First-principles data

Compound  Symmetry  Case  Theory  Remark  Result  observed
ordered Al2Se1.5Te1.5  P2/m  +0.75% biaxial strain in the (001) plane  PBE+D3(BJ)  -  mean atomic volume 23.9 Å3/atom  -
CdFeSe2  Cm  +1.5% shear strain between [001] and [010]  GGA-PBEsol  -  mean nearest-neighbour distance 2.446 Å; shortest Se–neighbor distance in the first coordination shell 2.392 Å; maximum distance from Se to its first-shell neighbors 2.624 Å  -
AgGaSeTe  Cm  -2.4% uniaxial strain along [001], other dimensions held  r2SCAN meta-GGA  -  density of states N(E) averaged over approximately EF ± 0.2 eV 0.350 states/eV per atom; Fermi-surface average of vF 6.848 10⁵ m/s  -
Hf2ZrCN2  P-3m1  +3% uniaxial strain along [0001]  r2SCAN meta-GGA  -  mean atomic volume 12.2 Å3/atom  -
ordered CuGa0.5Al0.5Te2  I-4  -  GGA-PBEsol  -  mean atomic volume 26.9 Å3/atom  -
RhCu5Al6  Pmmm  -  r2SCAN meta-GGA  doubtful: the k-mesh, or the interpolation on it, may be too coarse  a-axis lattice constant 2.994 Å; b-axis lattice constant 6.004 Å; unit-cell edge length c 8.655 Å  -
ZrTiVSi3  Amm2  -  GGA-PBEsol  -  theoretical density 5.016 g/cm³; mean nearest-neighbour distance 2.608 Å; a-axis lattice constant 3.626 Å; b-axis lattice constant 3.716 Å; unit-cell edge length c 13.48 Å; avg. NN distance at the V site (12 neighbors) 2.719 Å  -
InAl5N5Sb  P3m1  +2% biaxial strain in the (0001) plane  GGA-PBEsol  -  (0001) out-of-plane strain -1.479 %  -
Mn2SiTeO7  Cm  -  RPBE  -  net magnetic moment μ 0.73 μ_B/atom  -
PbCl2  Fm-3m  +3% uniaxial strain along [110]  GGA-PBEsol  -  calculated band gap 3.23 eV  unstrained PbCl2 (orthorhombic, Pnma): band gap 4.88 eV (298 K)
ScP  Fm-3m  on the lattice of ScAs  DFT-LDA  -  density of states N(E) averaged over approximately EF ± 0.2 eV 0.133 states/eV per atom  -
HfZrTiN3  C2/c  -  GGA-PBEsol  -  density of states N(E) averaged over approximately EF ± 0.4 eV 0.376 states/eV per atom; relative energy E_rel (reference: Imm2 ordering) -0.756 meV per atom  -
InNaO  P4/mmm  -  DFT-LDA  -  lowest optical-branch frequency at the BZ center (negative for an imaginary mode) 90.73 cm⁻¹  -
Ge2Sb2O5  P-3m1  -  DFT-LDA  doubtful: it includes the strain energy of another functional's geometry  formation energy -0.99 eV per atom  -
KLaSn2O6  P4/mmm  -  SevenNet-l3i5 (machine-learned potential)  -  lowest optical-branch frequency at the BZ center (negative for an imaginary mode) 38.61 cm⁻¹  -
NbFe3  Fm-3m  -  GGA-PBEsol  -  formation energy -0.08 eV per atom  -
LuAlNb2O8  Cm  -  GGA-PBE  -  formation energy -2.93 eV per atom  -
CaLa2TiO6  P21/c  -1.5% uniaxial strain along [010]  GGA-PBEsol  -  total energy per atom referenced to zero strain 1.438 meV per atom; longitudinal stress in uniaxial tension (+) or compression (−) -2.179 GPa  -
ordered Ge1.5Si1.5N4  C2  +0.5% uniaxial strain along [100]  GGA-PBE  doubtful  hole effective mass (harmonic mean over directions) 1.422 mₑ  -
S  P3_221  +1.5% biaxial strain in the (0001) plane, other dimensions held  rev-vdW-DF2  without LO-TO splitting  highest optical phonon frequency at Γ 478 cm⁻¹  unstrained S (orthorhombic S8, Fddd): highest zone-centre phonon 470 cm⁻¹ (powder, Raman)
In2GaN3  I-4m2  -  GFN1-xTB (tight binding)  -  elastic tensor component C44 43.85 GPa; isotropic Poisson ratio (VRH) 0.312; empirically estimated Vickers hardness 5.441 GPa; longitudinal sound speed in the polycrystalline material 4.672 km/s; transverse wave speed cT in a polycrystalline solid 2.441 km/s; Debye temperature ΘD from the average sound velocity 325.2 K  -
hcp Ru  -  +1.5% biaxial strain in the (10-10) plane  GGA-PBE  -  density of states N(E) averaged over approximately EF ± 0.2 eV 0.875 states/eV per atom; Fermi-surface average of vF 6.103 10⁵ m/s; total energy per atom referenced to zero strain 12.23 meV per atom; average in-plane stress (tensile positive) 9.356 GPa  -
SnBiSbSe4  -  freestanding sheet  LDA (VWN)  -  calculated lowest direct band-gap energy E_dir 0.844 eV  -
TaWO4  Pmn2_1  -  GGA-PBEsol  doubtful: it includes the strain energy of another functional's geometry  formation energy -2.29 eV per atom  -